When Ga2SSe in R3m ((0001) in-plane biaxial strain of +2%, no out-of-plane cell relaxation) is calculated with HSE06@PBE, the theoretical energy gap is 1.64 eV.

We ran HSE06 hybrid DFT on GaMoO2 in R-3m and found that its theoretical energy gap is 0.00 eV.

We ran DD-r²SCANH on scandium oxyiodide in C2/m and found that its theoretical energy gap is 3.80 eV.

When Al5Ru2Ti in P2/m (lattice parameters set to TiNi2Al5 values) is calculated with r2SCAN meta-GGA, the theoretical energy gap is 0.00 eV.

When YPd5Se in P4/mmm (+3% uniaxial strain along [001], other dimensions held) is calculated with r2SCAN meta-GGA, the theoretical energy gap is 0.00 eV.

We ran r2SCAN meta-GGA on Ag2CuO4P in P1 (+1.6% uniaxial deformation along [001], cell otherwise fixed) and found that its theoretical energy gap is 0.64 eV.

When AgTaW2 in Fm-3m is calculated with HSE06 hybrid DFT, the theoretical energy gap is 0.00 eV.

We ran r²SCAN+rVV10 on GaNi5P in P4/mmm ((100) in-plane biaxial strain of +1.6%, no out-of-plane cell relaxation) and found that its theoretical energy gap is 0.00 eV.

When Cl2HNa in Pnnm (+4.5% uniaxial deformation along [010], cell otherwise fixed) is calculated with TASK, the theoretical energy gap is 8.93 eV.

When HfS8SnTi2 in P3m1 is calculated with HSE06 hybrid DFT, the theoretical energy gap is 1.08 eV.

When Fe2Ga in P-3m1 is calculated with HSE06 hybrid DFT, the theoretical energy gap is 0.00 eV.

When CrMg2N4Ta in P2/m is calculated with HSE06 hybrid DFT, the theoretical energy gap is 1.47 eV.

We ran SCAN on GeSe2Sn in C2 and found that its theoretical energy gap is 0.00 eV.

When Pt2S3Se5W2 in Pm is calculated with rev-vdW-DF2, the theoretical energy gap is 0.00 eV.

We ran MS-B86bl on CrMoV2 in P4/mmm (lattice parameters set to V2CrMn values) and found that its theoretical energy gap is 0.00 eV.

We ran DFT (PBEsol) on Ag4Au2Mn2Pd3 in C2/m (FM spin arrangement) and found that its theoretical energy gap is 0.00 eV.

When hexagonal dirubidium hexafluoromanganate (FM spin arrangement) is calculated with GW (G0W0 from HSE06), the theoretical energy gap is 8.30 eV.

When hexagonal boron nitride (uniaxial strain ε = +1.5% along [1-100]) is calculated with r²SCAN+rVV10, the theoretical energy gap is 4.04 eV. In experiments on unstrained BN (hexagonal, P63/mmc), the band gap is 6.0 eV.

When S8Sn2TaW in P3m1 (lattice parameters set to TaWV2S8 values) is calculated with HSE06+D3(BJ), the theoretical energy gap is 0.00 eV.

When carbon bisulfide in Pna2_1 (under 1.5 GPa pressure) is calculated with HSE06+D3(BJ), the theoretical energy gap is 3.57 eV.

When AuHf2Ni2 in P4/mbm is calculated with DFT (PBEsol), the theoretical energy gap is 0.00 eV.

When CdGeRb2Se4 in I-4 (ordered, space group I-4, 33% unlike pairs) is calculated with HSE06 hybrid DFT, the theoretical energy gap is 1.51 eV.

We ran HSE06 hybrid DFT on ScInGaTiO6 in R3 (on the lattice of ScInGaCrO6) (remark: doubtful) and found that its theoretical energy gap is 1.72 eV.

When SbSc4Te4 in C2/m (uniaxial strain ε = -2% along [001]) is calculated with r2SCAN meta-GGA, the theoretical energy gap is 0.00 eV.

When Ge3SiSn4 in R3m (uniaxial strain ε = +1.5% along [0001]) is calculated with HLE17, the theoretical energy gap is 0.00 eV.

We ran HSE06+D3 on C6H8N8O8 in C2/m (under 1.5 GPa pressure) and found that its theoretical energy gap is 1.69 eV.

We ran mBJ on HgTe in F-43m and found that its theoretical energy gap is 0.00 eV. In the lab, it shows a band gap of 0 eV (a semimetal, at an unstated temperature).

We ran SG4 on AlGaTi10Zn8 in I4/mmm and found that its theoretical energy gap is 0.00 eV.

We ran revTPSS on C3Ti3Zr in Cmcm (lattice parameters set to Ti3VC3 values) and found that its theoretical energy gap is 0.00 eV.

When CdO6Sc2Sn in R3 (uniaxial strain ε = -0.5% along [0001]) is calculated with HSE06 hybrid DFT, the theoretical energy gap is 4.27 eV.

When HfGeSn2Se8 in P-1 is calculated with r2SCAN meta-GGA, the theoretical energy gap is 0.00 eV.

When AuCdP in P6_3/mmc is calculated with BLYP, the theoretical energy gap is 0.00 eV.